DFT results

[the Bethe-Salpeter equation (on r2SCAN's bands)] Ba2NiTiO5 [P4/mmm]: lowest singlet exciton binding energy from the Bethe–Salpeter equation = 0.682 eV, offset above S_1 of the lowest singlet exciton that is not optically dark = 682 meV, singlet–triplet energy gap ΔE_ST = 619.6 meV
[rev-vdW-DF2] SbOF3 [P-1]: D_calc = 4.66 g/cm^3
[rev-vdW-DF2] tungsten dioxydiiodide (WO2I2) [I4/mmm]: net magnetization = 0.00 μB per atom
[r²SCAN] Rb2BiF5 [P4mm]: average volume per atom = 26.4 A^3/atom
[r2SCAN, of the electrons alone, at long wavelengths] Cu2TeS3 [Cc]: birefringence δ = 0.332, refractive index (RI) = 3.468
[r²SCAN] LaZnPO [P3m1]: D_calc = 5.67 g/cm^3, energy relative to competing phases = 86 meV/atom, crystal binding energy relative to isolated atoms = 4.91 eV atom⁻¹
[r²SCAN] BaTiO3 [Amm2]: average volume per atom = 13.0 A^3/atom; vs experiment: volume = 12.87 Å³/atom (diffraction)
[r2SCAN+rVV10] HfNF [R-3m]: average volume per atom = 12.7 A^3/atom